First-principles data

Crystal & Space group & Theory & Bulk modulus B_0 [GPa] & expt. \\
\hline
cubic SrTiO3 & - & BLYP & 161 & bulk modulus 174 GPa \\
galena (PbS) & - & HSEsol & 64 & bulk modulus 62.2 GPa (galena, single crystal, 298 K, from single-crystal elastic constants) \\
antifluorite Mg2Ge & Fm-3m & revTPSS & 54 & bulk modulus 54.6 GPa (Voigt average from measured stiffnesses) \\
iron oxide Fe4O5 & Cmcm, No. 63 & PBEsol & 190 & bulk modulus 188 GPa (high-pressure Fe4O5, powder, 300 K, synchrotron XRD in diamond-anvil cell) \\
C16 Zr2Ni & - & PET-OMat, Reuss's bound at 300 K, on a structure that the potential relaxed and DFT didn't & 107 & bulk modulus 119 GPa (CuAl2 type (C16), extrapolated to 0 K) \\
spinel ZnCr2S4 & - & r2SCAN0 & 101 & bulk modulus 96 GPa (300 K, synchrotron powder XRD in a diamond anvil cell with helium) \\
CoP & Pnma & optB88-vdW & 185 & - \\
CuAs2O4 & P42/mbc & MS2, Reuss's bound, as under hydrostatic pressure & 22 & - \\